First-principles data

- bismuth(III) telluride (R3̄m, #166), 2D sheet, 3 layers: r²SCAN theoretical band gap Eg 0.65 eV; vs measured: Bi2Te3 (R-3m): band gap 0.1 eV (film, 2 layers, Scanning tunnelling spectroscopy)
- Ta2NbC3 (C2/m), B substituting for C (site 2 of 2), 1 in 15: GGA-PBEsol mean density of states in a window of roughly ±0.4 eV centred on EF 0.327 states/eV per atom
- HfTiNbN₃ (010) (Imm2, #44), 4.4 Å film: GGA-PBEsol mean density of states in a window of roughly ±0.2 eV centred on EF 0.508 states/eV per atom
- CdZnMoWO8 (P2): MS2 theoretical band gap Eg 2.62 eV
- Sn₃GeO₈ (P2, #3), In_Sn (site 2 of 3), 1 in 6: GGA-PBEsol unit cell dimension a 4.632 Å, b lattice parameter 5.701 Å, unit-cell edge length c 5.189 Å, doped-site bond distance d_avg, averaged over the 6 nearest neighbours 2.132 Å, change in cell volume per atom 1.447 %
- Sr₂HfZrO₆ (I4/m, #87), F_O (2-fold site), 1 in 18: GGA-PBE ΔE_sub 1.36 eV
- rock-salt PbSe (Fm-3m), (110) surface, 13.1 Å film: DFT-LDA valence band maximum below the vacuum level 4.80 eV
- GeSi₂N₄ (Pm, #6), neutral V_N (site 1 of 8), 28-atom cell: GGA-PBEsol total spin moment per cell 0.989 Bohr magnetons, largest atomic spin magnetic moment 0.154 Bohr magnetons
- Mn3Co2IrGe6 (Cmmm): RPBE total magnetic moment per atom 0.45 Bohr magnetons per atom
- NiAs-type CrTe (P63/mmc), (11-20) surface, 8.1 Å film: r²SCAN workfunction 4.34 eV
- Sc2GaN3 (Cmc21), (100) surface, 16.1 Å film: r²SCAN valence band maximum below the vacuum level 3.05 eV
- TaNbS4 (P63/mmc): optB88-vdW mean density of states in a window of roughly ±0.4 eV centred on EF 0.574 states/eV per atom
- TaMnGe4 (C2/m), (100) surface, 16.3 Å film: GGA-PBEsol (remark: doubtful) workfunction 4.57 eV
- Al₄TaNb₃O₁₆ (Immm, #71), neutral V_Al (site 2 of 2), 24-atom cell, from the pure elements: DFT-LDA (remark: doubtful: it includes the strain energy of another functional's geometry) formation energy E_f 12.55 eV
- Sn₃Ge₂Si (P3m1, #156), neutral V_Ge (next to 1 Ge and 3 Sn), 24-atom cell: GGA-PBEsol mean density of states in a window of roughly ±0.4 eV centred on EF 0.302 states/eV per atom
- HfSnO₄ (010) (Cmmm, #65), 6.9 Å film: HSE electron affinity χ 4.54 eV
- Sn₃MgO₄ (Amm2, #38), 2D sheet, 1 layer: vdW-DF theoretical band gap Eg 2.77 eV
- hcp ruthenium metal (P6₃/mmc, #194), neutral Hᵢ, 36-atom cell, from the pure elements: PET-OMat-S (machine-learned potential) formation energy E_f 0.19 eV
- Cd3Mg2ZnS4Se2 (P3m1): DFT-LDA formation enthalpy -0.88 eV/atom
- theta-aluminium oxide (110), 8.6 Å film: r²SCAN electron affinity χ 2.91 eV; vs measured: Al2O3 (phase not stated): electron affinity 1.92 eV
- silicon-I (110), 3.8 Å film, hydrogen-capped: PET-MAD-S 1.6 (machine-learned potential) surface formation energy with respect to the bulk and H₂ molecules 0.232 J/m^2
- MoGeSi (I4mm), neutral Mo vacancy, 27-atom cell: GGA-PBEsol mean radial displacement of the defect's first coordination shell (positive outward) -0.019 Å, maximum change in position of a host atom 0.100 Å
- NaSr₃SbO₆ (R3̄c, #167): GGA-PBE ρ 5.068 g/cc, ⟨dNN⟩ 2.204 Å, unit cell dimension a 9.876 Å, unit-cell edge length c 11.72 Å, average bond length from Sb to its 6 closest atoms 2.030 Å
- fcc metallic lithium (001), 17.2 Å film: r²SCAN workfunction 3.15 eV; vs measured: Li (bcc, Im-3m): work function 2.93 eV (298 K)